First-principles data

D022 VPd₃ (I4/mmm, tetragonal) by MEAM (force field) -> volume 15 Å^3/atom [experimental value: volume 14.34 Å³/atom (diffraction)]
CSi₂N₄ (P2₁/m, monoclinic) by HSE06@PBE -> calculated band gap Eg 3.6 eV
In₂SbAs (P4̄m2, tetragonal), neutral Sb vacancy, 32 atoms per supercell by RPBE -> calculated E_LUMO − E_HOMO 0.000 eV
ThCr2Si2-type LaPd₂As₂, Au on the Pd site, on 1 of 10 sublattice sites by AM05 -> N(E) within ~0.4 eV of EF 0.370 states/eV per atom
InGa₂SbAs₂(112̄0) (P3m1, trigonal), 4.3 Å thick film by AM05 (remark: doubtful: it includes the strain energy of another functional's geometry) -> surface formation energy 0.4 J/m2
NaNbO₃, slab cut parallel to the (101̄1) plane, with a thickness of about 9 Å by HSE06@PBE -> EA 1.9 eV
Pt₂Ge (P31m, trigonal), neutral Pt vacancy (11-fold site), 27-site supercell, μ_Pt at the Pt-rich limit by PBEsol -> defect formation energy 0.3 eV
IrPd2NiGe2 (P21/m), neutral Ni-on-Ge antisite (next to 3 Ir, 1 Ni and 5 Pd), 24-atom cell by r²SCAN -> N(E) within ~0.4 eV of EF 0.497 states/eV per atom, spin polarization near the Fermi level -0.30 %, total spin moment per cell 1.738 μB, largest atomic spin magnetic moment 0.986 μB
TiTaVSi₆ (P2, monoclinic) by r²SCAN -> volume 14 Å^3/atom
pyrochlore Lu₂Zr₂O₇ by PBE -> hole effective mass mh* harmonically averaged over directions 1.290 mₑ
In₆Se₃TeS₂ (Cm, monoclinic) by PET-OMat-S+D3(BJ) (machine-learned potential) -> GH 14.16 GPa, VRH Young's modulus 36.00 GPa, maximum phonon frequency at Γ (simulation cell) 275.6 1/cm, formation energy referenced to the R3m phases of In₂SeS and In₂SeTe -3.899 meV/atom
La₄HfZr₂O₁₂ (R3̄, rhombohedral) by PBEsol -> me* 1.38 mₑ
InGaSe₂ (P6₃mc, hexagonal), 2D sheet, 2L by HSEsol (remark: doubtful) -> EA 4.2 eV
GeBiSbSe₄ (R3m, rhombohedral) by LDA -> GH 31.70 GPa, VRH Young's modulus 78.14 GPa, elastic stiffness coefficient c11 102.4 GPa, elastic stiffness coefficient c12 28.07 GPa, elastic stiffness coefficient c13 31.21 GPa
GaAl3N2P2 (Pm), Se substituting for P (next to 2 Al and 2 Ga), 1 in 8 by PBE+D3 (remark: doubtful) -> total spin moment per cell 0.019 μB, largest atomic spin magnetic moment 0.001 μB
Fe₂Co₄Ni (C2/m, monoclinic) by MEAM (force field) -> lowest zone-center optical phonon frequency (negative if imaginary) 130.1 1/cm
SnGeSTe(112̄0) (R3m, rhombohedral), 4.2 Å thick film by HSE06@PBE -> EA 3.6 eV
ZnWO4 (P2/c), (010) surface, 5.8 Å film by PBE -> EA 3.9 eV
Cu₃Ni(111) (Pm3̄m, cubic), 8.2 Å thick film by PBEsol -> average nearest-neighbor distance ⟨dNN⟩ 2.469 Å, extent of the slab's atomic coordinates along the surface normal 6.115 Å, shortest interatomic distance d_min 2.454 Å
LiSc₂Pt (Fm3̄m, cubic), Ti on the Sc site, on 1 of 16 sublattice sites by r²SCAN -> lattice parameter a 6.568 Å, ⟨dNN⟩ (dopant site, 8-fold coordination) 2.772 Å, volume change per atom -0.901 %
HfTiO₄(010) (P2₁2₁2, orthorhombic), 5.1 Å thick film by PBEsol -> average nearest-neighbor distance ⟨dNN⟩ 1.856 Å, extent of the slab's atomic coordinates along the surface normal 4.078 Å, shortest interatomic distance d_min 1.794 Å
RbSO₂F(001) (P2₁/m, monoclinic), 20.4 Å thick film by PBE0@PBE -> VBM depth below vacuum 7.7 eV
pyrite-type ZnSe₂(110) (Pa3̄, cubic), 6.6 Å thick film by PBEsol -> surface formation energy 0.5 J/m2
PdAuSn8 (C222) by PBE -> volume 26 Å^3/atom
antifluorite Rh₂P(111), 12.7 Å thick film by PBEsol -> average nearest-neighbor distance ⟨dNN⟩ 2.363 Å, extent of the slab's atomic coordinates along the surface normal 10.95 Å, shortest interatomic distance d_min 2.352 Å
BiSbTe₃ (P2/m, monoclinic) by MACE-MPA-0+D3(BJ) (machine-learned potential) -> enthalpy of formation -0.2 eV atom⁻¹
CsMgCl₃ (P6₃/mmc, hexagonal), S on the Cl site, on 1 of 18 sublattice sites by r²SCAN -> lattice parameter a 7.307 Å, length of lattice vector c 6.170 Å, ⟨dNN⟩ (dopant site, 2-fold coordination) 2.531 Å, volume change per atom 0.486 %
2H-SnS₂ (P3̄m1, trigonal), 2D sheet, 3L by LDA -> VBM depth below vacuum 6.8 eV [experimental value: SnS2 (P-3m1): ionisation energy 6.54 eV]
InGaNAs (R3m, rhombohedral) by PBE+D3 (remark: doubtful: it includes the strain energy of another functional's geometry) -> enthalpy of formation 0.2 eV atom⁻¹
TaW (Pm, monoclinic) by PET-OMat-S (machine-learned potential) -> volume 17 Å^3/atom
Fe7Co (I4/mmm), neutral Fe vacancy (site 1 of 3), under -2.4% of biaxial strain in the (001) plane, 32-atom cell by PBEsol -> mean outward NN displacement Δr around the defect -0.075 Å, largest host-atom relaxation distance 0.075 Å
C2P2Te, sheet by r²SCAN -> N(E) within ~0.4 eV of EF 0.197 states/eV per atom